Calculated properties

Formula, Symmetry, Case, Functional, Remark, Computed bandgap energy [eV], measured
tetragonal Ba2CoNaN, P4/mmm, -, LDA, -, 0.0, -
MoGa2SbO8, Cmmm, -, HSE06, not the ground state, 2.2, -
rock-salt plutonium antimonide, -, under biaxial strain of +2.25% in the (001) plane, HSE06, -, 0.0, -
cubic Fe4Co8SiGe3, Pm-3m, -, MS1, -, 0.0, -
tetragonal diindium tritelluride, I4_1md, -, HSE06, -, 1.9, "In2Te3 (sphalerite, high-temperature, F-43m): band gap 1.0 eV (298 K, approximate)"
hexagonal Hf3Zr3GaBi2, P-62m, under biaxial strain of +4.5% in the (11-20) plane, HSE06, -, 0.0, -
trigonal RuAgF6, P-31c, P = 20 GPa, B1WC, -, 1.5, -
orthorhombic RaAg2SiS4, I222, "[010], [001] shear strain component = +1.2%", HSE06, -, 2.1, -
monoclinic C6H3Cl2NO2, P2_1/m, P = 6 GPa, HSE06+D3(BJ), -, 2.8, -
C5H6N2O4, P-1, +3% biaxial strain in the (010) plane, DD-RSH-CAM, -, 7.7, -
tetragonal ReNi2Pd2Cu3, P4mm, -, WC, -, 0.0, -
tetragonal Yb2NiPdSb2, P-4m2, -, PBEsol, -, 0.0, -
monoclinic ordered AlCl0.5Br2.5, Pm, -, r2SCANh, -, 5.1, -
rhombohedral InB4N2Sb3, R3m, -, optB88-vdW, -, 0.0, -
trigonal SrFeCr2O8, P-3m1, "uniaxially strained by +2% along [11-20], zero transverse strain", LDA, -, 0.0, -
tetragonal YTaN2O, P4mm, P = 5 GPa, HSE06, -, 1.9, "YTaN2O (alloy, Pnma) at ambient pressure: band gap 2.1 eV (diffuse reflectance)"
Sn3Si2GeN8, Cm, at 10 GPa, GW (G0W0 from r2SCAN), -, 2.6, -
trigonal Sn3S4Te2, P3m1, "biaxially strained by +2% in the (0001) plane, cell otherwise fixed", HSE06+D3(BJ), -, 0.0, -
trigonal AuAgPd6In4, P3m1, -, mBEEF, -, 0.0, -
MgZn5Se6, R32, -, HSE06, -, 1.6, -
rhombohedral RbLaS2, R-3m, -, LDA, -, 2.5, "RbLaS2 (R-3m): band gap 3.84 eV (doped, band edge in photoluminescence excitation)"
Ba2Ga3Al4Ge, P-4m2, +1.5% biaxial strain in the (001) plane, HSE06, -, 0.0, -
orthorhombic La4PdAg3, Pmm2, -, PBEsol, -, 0.0, -
triclinic C6H5FN2, P-1, P = 4 GPa, HSE06+D3, -, 4.4, -
C9H9NO2, P-1, -2.4% biaxial strain in the (001) plane, DD-RSH-CAM, -, 5.6, -
tetragonal YHf2Al4, I4/mmm, "biaxially strained by +1.6% in the (001) plane, cell otherwise fixed", PBEsol, -, 0.0, -
C24H28N2O4, C2/c, -, HSE06+D3(BJ), -, 2.4, -
hexagonal zinc telluride, P6_3/mmc, initial space group P63/mmc, PBEsol, -, 0.0, ZnTe (F-43m): band gap 2.3 eV (300 K)
C10H8Br2F2Sb2Ni, P-1, on the lattice of C10H8Br2F2Sb2Pt, r2SCAN+rVV10, -, 0.5, -
monoclinic Sb2STe2, P2/m, -2% uniaxial deformation along [010], B3PW91, -, 0.9, -
trigonal Sn3Pt2Se10, P-3m1, under biaxial strain of -1% in the (0001) plane, r2SCAN+D3(BJ), -, 0.0, -
tetragonal K2NiH4, I4/mmm, -, HSE06, -, 3.1, -